HSE06 run on Sr2ZrSnSi2O10 (P-1) (remark: without LO-TO splitting) finished: highest-frequency Γ mode without LO–TO splitting = 960 1/cm
r2SCAN run on Fe3VB4 (Pmm2) finished: maximum on-site magnetic moment = 2.12 μB, saturation magnetisation μ_0M_s = 1.09 T, magnitude of the spin polarization at the Fermi level = 30 %, energy gain of the FM state over the most stable alternative spin configuration = 32 meV per magnetic atom
r2SCAN run on (31-1)-oriented Hg2Ag3Sc surface (P2_1/m) finished: γ_surf = 0.93 J/m2
r2SCAN+rVV10 run on K2S3O10 (P-1) finished: magnetic moment per atom = 0.00 μB per atom
r2SCAN run on (102)-oriented BiSr2BaI3 surface (P4/mmm) finished: γ_surf = 0.34 J/m2
r2SCAN run on Re2TaRuNi2O11F (Amm2) (remark: the magnetic order is undecided) finished: magnetic moment per atom = 0.22 μB per atom
r2SCAN+rVV10 run on InMoNbB2 (Cmcm) finished: elongation of the crystal's equilibrium form = 1.07, equilibrium crystal shape (ECS) flatness = 5.57, area fraction of the dominant facet family in the Wulff shape = 75 %, weighted surface energy of the Wulff shape = 0.88 J/m2, energy of formation of a 5 nm nanocrystal = -0.381 eV atom⁻¹, particle sphericity from the Wulff construction = 0.58
r2SCAN+rVV10 run on CdCuLiSiSe2S2 (Pc) finished: volume = 21.1 Å³/atom
r2SCAN run on Nb4CrTe4 (I4/m), non-spin-polarized finished: volume = 23.2 Å³/atom
r2SCAN+rVV10 run on Zn7Cd3Cl16 (Pm) finished: volume = 24.2 Å³/atom
HSE06 run on MgGeO3 (C2/m) finished: calculated direct band gap = 4.81 eV [experiment: MgGeO3 (Pbca): optical gap = 5.68 eV (polycrystal, 295 K, diffuse reflectance)]
r2SCAN run on CuW4Zr (P4/nmm) finished: magnetic moment per atom = 0.00 μB per atom